| Formula | Space group | System | Functional | Remark | Result | measured |
|---|---|---|---|---|---|---|
| GaAl4P5 | No. 119 | - | MACE-MPA-0+D3(BJ) (machine-learned potential) | - | volume 20.2 Å³/atom | - |
| alpha-PbO | No. 129 | - | rev-vdW-DF2 | - | volume 20.5 Å³/atom | volume 19.68 Å³/atom (77 K, diffraction) |
| HfNbN2 | P-3m1 | - | PET-OMat-S (machine-learned potential) | - | bulk modulus 287 GPa | - |
| TaRu | R-3m | - | DFT-LDA | - | density of states within about 0.2 eV of the Fermi level 1.190 states/eV per atom; mean Fermi velocity 4.346 10⁵ m/s | - |
| CuAu-ordered Ga2SbAs | No. 115 | neutral V_Ga center, 32-atom cell, from the pure elements | r2SCAN meta-GGA | - | formation energy 2.64 eV | - |
| In2AlSb2As(11-20) surface | No. 156 | 4.4 Å film | HSE03 | - | ionization potential 5.32 eV | - |
| BaSrPI(11-20) surface | No. 160 | 9.2 Å film | DFT (PBEsol) | - | electron affinity 1.97 eV | - |
| GeSiO4(100) surface | No. 65 | 9.2 Å film | rSCAN | - | electron affinity 5.33 eV | - |
| WC | No. 186 | - | DFT (PBE) | - | calculated band gap 0.00 eV | WC (P-6m2): band gap 0 eV (a metal, no gap) |
| Li2HfO3(010) surface | No. 15 | 8.9 Å film | rSCAN | - | electron affinity 2.11 eV | - |
| HfZr3N4 | No. 166 | W_Zr center (site 2 of 2), 1 in 12 | DFT (PBEsol) | - | density of states within about 0.4 eV of the Fermi level 0.315 states/eV per atom | - |
| W3MoSe6Te2 | P3m1 | Cl substituting for Te (site 2 of 2), 1 in 8 | r2SCAN+rVV10 | doubtful: it includes the strain energy of another functional's geometry | substitution energy -0.22 eV | - |
| Cu3Al5 | Pmm2 | Ga substituting for Al (site 3 of 4), 10% Ga | PBE+D3(BJ) | - | density of states within about 0.4 eV of the Fermi level 0.329 states/eV per atom | - |
| SnPtS3Se | No. 6 | two-dimensional (2D) nanosheet, 2 layers | DFT-LDA | doubtful | electron affinity 5.40 eV | - |
| In2Ga3As5(010) surface | No. 8 | 4.1 Å film | r2SCAN meta-GGA | - | ionization potential 5.40 eV | - |
| HfTi3Si4 | No. 47 | - | DFT (PBEsol) | - | density of states within about 0.4 eV of the Fermi level 0.569 states/eV per atom | - |